According to revPBE+D3, monoclinic Eu2W3O12 in No. 15 (remark: D3 may have made this false) has a lattice constant a of 7.721 Å, a lattice constant b of 11.598 Å, a lattice constant c of 11.576 Å and a cell angle β of 109.92 degrees.

At the hybrid DFT (HSE06) level, cubic FeV2O4 in No. 227 shows a volume of 11 Å³/atom. Experimentally, it has a volume of 10.79 Å³/atom (diffraction).